DFT results

Task: estimate the SevenNet-l3i5 (machine-learned potential) result for TaZrTi2N4 (space group C2/m).
Answer: arithmetic mean of the Voigt and Reuss shear moduli 110.6 GPa, E_Hill 292.1 GPa, Poisson's ratio (Hill) 0.321, polycrystalline longitudinal sound velocity 7.073 km/s, polycrystalline transverse sound velocity 3.635 km/s and Debye temperature derived from elastic moduli 553.3 K

Task: estimate the DFT (PBE) result for ordered InAs0.5Sb0.5 (space group P-4m2, no. 115).
Answer: arithmetic mean of the Voigt and Reuss shear moduli 20.82 GPa, E_Hill 53.55 GPa, second-order elastic constant C11 72.64 GPa, second-order elastic constant C12 20.52 GPa, second-order elastic constant C13 32.14 GPa and second-order elastic constant C33 60.55 GPa

Q: What does DFT (PBEsol) give for GaP (space group F-43m, no. 216) (at the lattice parameters of InP)?
A: The arithmetic mean of the Voigt and Reuss shear moduli is 37.06 GPa, the E_Hill is 75.15 GPa, the second-order elastic constant C11 is 68.14 GPa, the second-order elastic constant C12 is 4.59 GPa, the second-order elastic constant C44 is 41.06 GPa and the Poisson's ratio (Hill) is 0.014.
When unstrained GaP (zincblende, F-43m) is measured, the shear modulus is 58 GPa (isotropic polycrystal average), the Young's modulus is 142.9 GPa (isotropic polycrystal average) and the Poisson's ratio is 0.307.

Task: estimate the MACE-MPA-0 (machine-learned potential) result for AlCuP2Sb2 (space group C2, no. 5).
Answer: arithmetic mean of the Voigt and Reuss shear moduli 20.60 GPa, E_Hill 53.07 GPa, Poisson's ratio (Hill) 0.288, polycrystalline longitudinal sound velocity 3.698 km/s, polycrystalline transverse sound velocity 2.018 km/s and Debye temperature derived from elastic moduli 240.4 K

Q: What does DFT-LDA give for ordered CdSe0.5Te0.5 (space group R3m, no. 160)?
A: The arithmetic mean of the Voigt and Reuss shear moduli is 15.42 GPa, the E_Hill is 41.92 GPa, the Poisson's ratio (Hill) is 0.359, the polycrystalline longitudinal sound velocity is 3.457 km/s, the polycrystalline transverse sound velocity is 1.620 km/s and the Debye temperature derived from elastic moduli is 173.8 K.

Q: What does PBEsol+D3 give for InTe (space group P63/mmc, no. 194)?
A: The arithmetic mean of the Voigt and Reuss shear moduli is 15.73 GPa, the E_Hill is 40.20 GPa, the second-order elastic constant C11 is 56.85 GPa, the second-order elastic constant C12 is 20.38 GPa and the second-order elastic constant C13 is 16.99 GPa.

Task: estimate the rigid-ion Morse (force field) result for ordered Ba0.25Ca0.75O (space group C2/m, no. 12).
Answer: arithmetic mean of the Voigt and Reuss shear moduli 50.15 GPa, E_Hill 127.6 GPa, Poisson's ratio (Hill) 0.272, polycrystalline longitudinal sound velocity 6.034 km/s, polycrystalline transverse sound velocity 3.377 km/s and Debye temperature derived from elastic moduli 452.0 K

Task: estimate the PET-OMAD-S (machine-learned potential) result for C8Si7Zr (space group Pm, no. 6).
Answer: arithmetic mean of the Voigt and Reuss shear moduli 117.5 GPa, E_Hill 294.0 GPa, Poisson's ratio (Hill) 0.251, polycrystalline longitudinal sound velocity 9.899 km/s, polycrystalline transverse sound velocity 5.709 km/s and Debye temperature derived from elastic moduli 847.3 K

Q: What does PET-OMAD-S (machine-learned potential) give for Au3Bi2Cu3 (space group Amm2, no. 38)?
A: The arithmetic mean of the Voigt and Reuss shear moduli is 14.57 GPa and the E_Hill is 41.76 GPa.

Q: What does MACE-MPA-0 (machine-learned potential) give for ordered In0.5Al0.5As (space group Amm2, no. 38)?
A: The arithmetic mean of the Voigt and Reuss shear moduli is 32.21 GPa, the E_Hill is 84.03 GPa, the Poisson's ratio (Hill) is 0.304, the polycrystalline longitudinal sound velocity is 4.473 km/s, the polycrystalline transverse sound velocity is 2.372 km/s and the Debye temperature derived from elastic moduli is 285.4 K.

Q: What does SevenNet-l3i5 (machine-learned potential) give for Ba2O6RuTa (space group P4/mmm, no. 123)?
A: The arithmetic mean of the Voigt and Reuss shear moduli is 75.32 GPa, the E_Hill is 195.5 GPa, the second-order elastic constant C11 is 291.9 GPa, the second-order elastic constant C12 is 114.7 GPa, the second-order elastic constant C13 is 107.0 GPa and the second-order elastic constant C33 is 222.2 GPa.

Task: estimate the MACE-MPA-0 (machine-learned potential) result for NbS4Sc (space group I-4, no. 82).
Answer: arithmetic mean of the Voigt and Reuss shear moduli 8.99 GPa, E_Hill 21.91 GPa, second-order elastic constant C11 21.48 GPa, second-order elastic constant C12 4.83 GPa, second-order elastic constant C13 9.47 GPa and second-order elastic constant C33 29.84 GPa

Task: estimate the MACE-MPA-0 (machine-learned potential) result for GeMo2Si5Ta (space group Cm, no. 8).
Answer: arithmetic mean of the Voigt and Reuss shear moduli 151.4 GPa, E_Hill 369.4 GPa, Poisson's ratio (Hill) 0.220, polycrystalline longitudinal sound velocity 7.407 km/s, polycrystalline transverse sound velocity 4.441 km/s and Debye temperature derived from elastic moduli 605.8 K

Q: What does MACE-MPA-0 (machine-learned potential) give for Co2Fe2Ni (space group I4mm, no. 107)?
A: The arithmetic mean of the Voigt and Reuss shear moduli is 53.82 GPa, the E_Hill is 147.2 GPa, the second-order elastic constant C11 is 201.4 GPa, the second-order elastic constant C12 is 190.2 GPa, the second-order elastic constant C13 is 167.7 GPa and the second-order elastic constant C33 is 219.9 GPa.

Q: What does PET-OMat-S (machine-learned potential) give for Al4Sb3As (space group P-43m)?
A: The arithmetic mean of the Voigt and Reuss shear moduli is 30.12 GPa, the E_Hill is 75.65 GPa, the second-order elastic constant C11 is 79.36 GPa, the second-order elastic constant C12 is 37.83 GPa and the second-order elastic constant C44 is 38.64 GPa.

Q: What does PBE+D3(BJ) give for CdHgSe2 (space group P-4m2)?
A: The arithmetic mean of the Voigt and Reuss shear moduli is 12.85 GPa, the E_Hill is 35.47 GPa, the second-order elastic constant C11 is 71.22 GPa, the second-order elastic constant C12 is 32.44 GPa, the second-order elastic constant C13 is 44.61 GPa and the second-order elastic constant C33 is 57.86 GPa.

Q: What does DFT (PBEsol) give for wurtzite Si0.5Ge0.5?
A: The arithmetic mean of the Voigt and Reuss shear moduli is 56.93 GPa, the E_Hill is 138.5 GPa and the total energy with respect to the I-4m2 structure is 11.56 meV atom⁻¹.

Q: What does MACE-MPA-0 (machine-learned potential) give for RuS4Ta (space group P21/c, no. 14)?
A: The arithmetic mean of the Voigt and Reuss shear moduli is 60.94 GPa, the E_Hill is 160.3 GPa, the Poisson's ratio (Hill) is 0.315, the polycrystalline longitudinal sound velocity is 5.782 km/s, the polycrystalline transverse sound velocity is 3.003 km/s and the Debye temperature derived from elastic moduli is 390.7 K.

Q: What does DFT (PBEsol) give for HfO6Sr2Ti (space group Amm2, no. 38)?
A: The arithmetic mean of the Voigt and Reuss shear moduli is 85.00 GPa, the E_Hill is 215.0 GPa, the Poisson's ratio (Hill) is 0.265, the polycrystalline longitudinal sound velocity is 6.452 km/s and the polycrystalline transverse sound velocity is 3.648 km/s.

Task: estimate the MACE-MPA-0 (machine-learned potential) result for Mg2TiB6 (space group C2/m).
Answer: arithmetic mean of the Voigt and Reuss shear moduli 150.5 GPa, E_Hill 360.3 GPa, Poisson's ratio (Hill) 0.197, polycrystalline longitudinal sound velocity 11.03 km/s, polycrystalline transverse sound velocity 6.773 km/s and Debye temperature derived from elastic moduli 1067 K

Q: What does MACE-MPA-0 (machine-learned potential) give for Si6Ta2V (space group C222, no. 21)?
A: The arithmetic mean of the Voigt and Reuss shear moduli is 156.7 GPa and the E_Hill is 382.0 GPa.

Q: What does SevenNet-l3i5 (machine-learned potential) give for S4Se4Sn3Ti (space group C2/m, no. 12)?
A: The arithmetic mean of the Voigt and Reuss shear moduli is 16.11 GPa, the E_Hill is 41.40 GPa, the Poisson's ratio (Hill) is 0.285, the polycrystalline longitudinal sound velocity is 3.404 km/s, the polycrystalline transverse sound velocity is 1.866 km/s and the Debye temperature derived from elastic moduli is 210.8 K.

Task: estimate the SevenNet-l3i5+D3(BJ) (machine-learned potential) result for AlGaIn2S6 (space group R3, no. 146).
Answer: arithmetic mean of the Voigt and Reuss shear moduli 21.17 GPa, E_Hill 58.56 GPa, second-order elastic constant C11 138.4 GPa, second-order elastic constant C12 83.28 GPa, second-order elastic constant C13 50.31 GPa and second-order elastic constant C33 117.3 GPa

Q: What does GFN1-xTB (tight binding) give for 2H-Si?
A: The arithmetic mean of the Voigt and Reuss shear moduli is 44.86 GPa, the E_Hill is 114.0 GPa, the second-order elastic constant C11 is 150.9 GPa, the second-order elastic constant C12 is 53.32 GPa and the second-order elastic constant C13 is 41.73 GPa.
Measurements on Si (Fd-3m) find a shear modulus of 66.6 GPa (isotropic aggregate from single-crystal elastic data) and a Young's modulus of 165 GPa (bulk).

Q: What does PET-OMAD-S (machine-learned potential) give for Al3AsGa2N4 (space group R3m, no. 160)?
A: The arithmetic mean of the Voigt and Reuss shear moduli is 59.53 GPa, the E_Hill is 156.7 GPa, the second-order elastic constant C11 is 217.7 GPa, the second-order elastic constant C12 is 79.45 GPa, the second-order elastic constant C13 is 107.8 GPa and the second-order elastic constant C33 is 272.8 GPa.

Task: estimate the DFT-LDA result for rutile O2Sn.
Answer: arithmetic mean of the Voigt and Reuss shear moduli 72.85 GPa, E_Hill 194.0 GPa, second-order elastic constant C11 210.7 GPa, second-order elastic constant C12 179.5 GPa and second-order elastic constant C13 146.6 GPa
Experimentally, it has a shear modulus of 101.8 GPa (cassiterite (rutile structure), 298 K, isotropic average), a Young's modulus of 263 GPa (298 K), a C11 of 261.7 GPa (single crystal), a C12 of 177.2 GPa (cassiterite (rutile structure), 298 K) and a C13 of 155.5 GPa (cassiterite (rutile structure), 298 K).

Task: estimate the PET-MAD-S 1.6 (machine-learned potential) result for Hg2AsI (space group P3m1).
Answer: arithmetic mean of the Voigt and Reuss shear moduli 7.52 GPa, E_Hill 20.65 GPa, second-order elastic constant C11 55.00 GPa, second-order elastic constant C12 31.91 GPa, second-order elastic constant C13 8.81 GPa and second-order elastic constant C33 43.45 GPa

Task: estimate the MACE-MPA-0 (machine-learned potential) result for GdNi4Sb4Y3 (space group P-43m, no. 215).
Answer: arithmetic mean of the Voigt and Reuss shear moduli 54.97 GPa, E_Hill 138.6 GPa, second-order elastic constant C11 183.5 GPa, second-order elastic constant C12 53.04 GPa, second-order elastic constant C44 49.02 GPa and Poisson's ratio (Hill) 0.261

Task: estimate the GFN1-xTB (tight binding) result for Rh (space group Fm-3m, no. 225).
Answer: arithmetic mean of the Voigt and Reuss shear moduli 83.51 GPa, E_Hill 218.9 GPa, second-order elastic constant C11 295.7 GPa, second-order elastic constant C12 140.9 GPa, second-order elastic constant C44 87.86 GPa and Poisson's ratio (Hill) 0.310
Measurements on it find a shear modulus of 153 GPa, a Young's modulus of 378 GPa, a C11 of 412.6 GPa (single crystal, 300 K), a C12 of 194 GPa (fcc, 300 K), a C44 of 184 GPa (fcc, 300 K) and a Poisson's ratio of 0.27.

Task: estimate the PET-OMat-S (machine-learned potential) result for ordered Ta0.5Nb0.5 (space group Pm-3m, no. 221) (at 4 GPa).
Answer: arithmetic mean of the Voigt and Reuss shear moduli 20.81 GPa, E_Hill 60.26 GPa, second-order elastic constant C11 244.4 GPa, second-order elastic constant C12 166.9 GPa, second-order elastic constant C44 13.36 GPa and Poisson's ratio (Hill) 0.448

Q: What does PET-OMat-S (machine-learned potential) give for Al2Cu (space group P4/mmm, no. 123)?
A: The arithmetic mean of the Voigt and Reuss shear moduli is 47.77 GPa, the E_Hill is 121.5 GPa, the second-order elastic constant C11 is 174.2 GPa, the second-order elastic constant C12 is 25.57 GPa, the second-order elastic constant C13 is 65.18 GPa and the second-order elastic constant C33 is 140.5 GPa.
In experiments on Al2Cu (I4/mcm), the shear modulus is 41.4 GPa (4.2 K, ultrasonic pulse-echo). In experiments on Al2Cu (theta phase, I4/mcm), the Young's modulus is 109.9 GPa (4.2 K, pulse-echo-overlap ultrasound).

Task: estimate the r2SCAN meta-GGA result for wurtzite GaN (space group P63mc, no. 186).
Answer: arithmetic mean of the Voigt and Reuss shear moduli 112.6 GPa, E_Hill 283.6 GPa, second-order elastic constant C11 354.6 GPa, second-order elastic constant C12 134.1 GPa and second-order elastic constant C13 94.19 GPa
Measurements on it find a shear modulus of 121 GPa (wurtzite, single crystal, indentation), a Young's modulus of 305 GPa (hexagonal, Voigt average of measured single-crystal stiffnesses), a C11 of 390 GPa (wurtzite, single crystal, bulk), a C12 of 145 GPa (298 K) and a C13 of 106 GPa (wurtzite).